- VTa2Si2 in P4/mbm, tetragonal: r²SCAN V/N 14.8 Å^3/atom
- Ga2Ra3Ge4O14 in P321, trigonal: r²SCAN V/N 14.5 Å^3/atom
- TlCd3Ba4 in I4/mmm, tetragonal: r²SCAN V/N 38.1 Å^3/atom
- Ir4MgCa2P3 in P-4m2, tetragonal: r²SCAN V/N 16.5 Å^3/atom
- MnMo3 in Pm-3n, cubic: r²SCAN V/N 15.0 Å^3/atom
- BeTlKBr4 in P2_1/m, monoclinic: r2SCAN+rVV10 V/N 29.6 Å^3/atom
- Pd5CrAs in P4/mmm, tetragonal: r²SCAN V/N 15.6 Å^3/atom
- C8H6ClNO4 in P-1, triclinic: r2SCAN+rVV10 V/N 10.3 Å^3/atom [expt.: volume 11.35 Å³/atom (293 K, diffraction)]
- Mn5GeB2 in I4/mcm, tetragonal: r²SCAN V/N 10.7 Å^3/atom
- C6H8AgBF4N4 in P-1, triclinic: r2SCAN+rVV10 V/N 10.1 Å^3/atom [expt.: volume 11.35 Å³/atom (293 K, diffraction)]
- YbMn2Ge2 in I4/mmm: r²SCAN V/N 18.2 Å^3/atom [expt.: volume 17.89 Å³/atom (diffraction)]
- Ba2N2Te in C2/m, monoclinic: r2SCAN+rVV10 V/N 27.6 Å^3/atom
- Sn2Pd9Zr in P4/mmm, tetragonal: r²SCAN V/N 16.0 Å^3/atom
- C8H18ClLiN2O4 in Fdd2, orthorhombic: r2SCAN+rVV10 V/N 9.1 Å^3/atom
- Mn2FeB2 in Cmmm: r²SCAN V/N 9.1 Å^3/atom
- Ti4RuBi2 in I4/mcm: r²SCAN V/N 20.6 Å^3/atom
- ZnCuF4 in C2/c, monoclinic: r²SCAN V/N 11.4 Å^3/atom
- HfZrMoAu in P4mm: r²SCAN V/N 19.0 Å^3/atom
- AuLaSe2 in Pbcm, orthorhombic: r2SCAN+rVV10 V/N 24.7 Å^3/atom
- In4Pd2LaNa in Amm2, orthorhombic: r²SCAN V/N 22.9 Å^3/atom
- SnMg4Ge in R-3m, rhombohedral: r²SCAN V/N 23.6 Å^3/atom
- ZnMgRb2P2 in Ibam, orthorhombic: r2SCAN+rVV10 V/N 24.9 Å^3/atom
- TaFeB3 in Cmcm: r²SCAN V/N 8.8 Å^3/atom
- WK2O2F4 in C2/m, monoclinic: r²SCAN V/N 15.1 Å^3/atom